DFT results

formula	symmetry	system	observed	method	remark	result
BiSbTe3	-	sheet, +1.6% biaxial strain in its plane	-	HSEsol	doubtful	E_vac − E_VBM 5.63 eV
CaF2 (calcium difluoride)	P4/mmm, no. 123	-	CaF2 (Fm-3m): volume = 13.59 Å³/atom (298 K, diffraction)	GGA-PBE	-	volume per atom 14.2 Å³/atom
wurtzite CdSe	P63mc	-	-	GGA-PBE	-	lowest ω_opt(Γ) (< 0 if imaginary) 35.12 cm^-1
CdZn2SeTe2	Cm, no. 8	-	-	DFT-LDA	-	lowest ω_opt(Γ) (< 0 if imaginary) 43.86 cm^-1
Al2CS	P3m1, no. 156	-	-	GGA-PBEsol	-	bulk modulus B 97 GPa
3C-carborundum	-	+1.5% [110] uniaxial strain	unstrained SiC (zincblende, F-43m): electron mass = 0.31 m_e	GGA-PBEsol	doubtful: the result may have an error that comes from the set-up or the analysis	electron effective mass m* 0.29 m_0
TaTi3Si4	Pmmm, no. 47	-	-	GGA-PBEsol	-	ΔH_f -0.52 eV/atom
InGaAl4P6	C222, no. 21	+1.5% [010] uniaxial strain	-	GFN1-xTB (tight binding)	-	volume per atom 22.4 Å³/atom